Calculated properties

vdW-DF-cx run on V₂CAs₂ (R3̄m), free-standing 2D crystal, 1 monolayer finished: workfunction = 5.2 eV
HSE12s run on CaMnFeGe₂ (100) surface (I4̄m2), slab thickness = 7.7 Å (remark: doubtful) finished: workfunction = 3.8 eV
HSE06 run on Te (001) surface (Pm3̄m), slab thickness = 9.5 Å (remark: doubtful) finished: workfunction = 4.5 eV; vs lab value: Te (P3121): work function 4.95 eV
PBEsol run on UBi₂ (100) surface (P4/nmm), slab thickness = 11.0 Å (remark: not the ground state) finished: workfunction = 3.9 eV
PBEsol run on BaAg₂GaGe, film, in (100) orientation,, ≈9-Å-thick layer with the outermost Ag substituted by Zn, indices in the ordered crystal's lattice basis finished: workfunction = 3.5 eV
HSE06 run on TiRhCuSn (110) surface (F4̄3m), slab thickness = 6.6 Å (remark: doubtful) finished: workfunction = 4.5 eV
PBEsol run on Ti₄AuAsN₂ (112̄0) surface (P6̄m2), slab thickness = 6.1 Å finished: workfunction = 3.6 eV
HSE06 run on FeB-type ZrGe (110) surface, slab thickness = 6.8 Å finished: workfunction = 3.6 eV